First-principles data

compound	space group	case	method	result	experimental value
NbMo3N4	P-6m2	under biaxial strain of +1% in the (10-10) plane	PBEsol	density of states within about 0.2 eV of the Fermi level 0.348 states/eV per atom; energy relative to the unstrained cell 4.579 meV/atom; mean in-plane stress, positive in tension 7.499 GPa	-
HfZrVN3	I4mm	-	MACE-MPA-0 (machine-learned potential)	lowest optical phonon at the zone centre (negative if imaginary) 105.7 cm⁻¹	-
double perovskite BYNO	-	-	PET-OMAD-S (machine-learned potential)	volume 14.9 Å³ per atom	volume 14.99 Å³/atom (diffraction)
ZrSnSe4	P-3m1	-	PBE	computed band gap 0.33 eV	-
InGa3As4	P-43m	-	GFN1-xTB (tight binding)	volume 24.3 Å³ per atom	-
ordered ZnSe0.5Te0.5	R3m	-	PBE	computed smallest direct gap 0.512 eV	ZnSe0.5Te0.5 (alloy, F-43m): band gap 2.12 eV
ZrSn2PtSe8	C2/m	+3% shear strain between [001] and [010]	revTPSS	computed band gap 0.27 eV	-
MnFeAgGe	F-43m	-	PBE	magnetic moment 1.33 μB per atom	-